According to vdW-DF-cx, ferroelectric NaNO<sub>2</sub> has a formation enthalpy of -0.96 eV atom⁻¹. Measurements on it find a formation enthalpy of -0.9294 eV/atom (298 K).

At the HSE06 level, α-TeO<sub>2</sub> (space group P4<sub>1</sub>2<sub>1</sub>2) shows a formation enthalpy of -0.93 eV atom⁻¹. Experiment gives it a formation enthalpy of -77.69 kcal/mol (298 K).

According to HSEsol, matlockite-type BiOCl has a formation enthalpy of -1.30 eV atom⁻¹. In experiments on BiOCl (P4/nmm), the formation enthalpy is -371 kJ/mol, or -1.28 eV/atom (298 K).

At the rev-vdW-DF2 level, BeTe (space group F-43m) shows a formation enthalpy of -0.38 eV atom⁻¹.

According to RPBE, Heusler Pd<sub>2</sub>ZrAl (space group Fm-3m) has a formation enthalpy of -0.79 eV atom⁻¹.

According to revPBE, USi2 (space group I41/amd) has a formation enthalpy of -0.35 eV atom⁻¹. In experiments on it, the formation enthalpy is -131 kJ/mol (direct-reaction calorimetry).

At the HSEsol level, orthorhombic Ga2 Ge1 S6 Sn1 (space group Fdd2) shows a formation enthalpy of -0.57 eV atom⁻¹.

According to HSE06, TbB4 (space group P4/mbm) has a formation enthalpy of -0.65 eV atom⁻¹.

According to RPBE, tetragonal iron germanide (FeGe<sub>2</sub>) (space group I4/mcm) has a formation enthalpy of -0.02 eV atom⁻¹.

At the PBE level, pyrite-type MnTe2 (space group Pa-3) shows a formation enthalpy of -0.11 eV atom⁻¹. Experimentally, MnTe2 (Pa-3) has a formation enthalpy of -30 kcal/mol (298 K).

According to HSEsol, monoclinic calcium aluminum oxide (CaAl<sub>4</sub>O<sub>7</sub>) (space group C2/c) has a formation enthalpy of -3.23 eV atom⁻¹. In the lab, it shows a formation enthalpy of -4026 kJ/mol (298 K, Barin's thermochemical tables).

At the r²SCANh level, tetragonal Er1 O4 P1 (space group I4<sub>1</sub>/amd) shows a formation enthalpy of -3.37 eV atom⁻¹. In the lab, Er1 O4 P1 (I41/amd) shows a formation enthalpy of -1985 kJ/mol (powder, 298 K, oxide-melt drop solution calorimetry).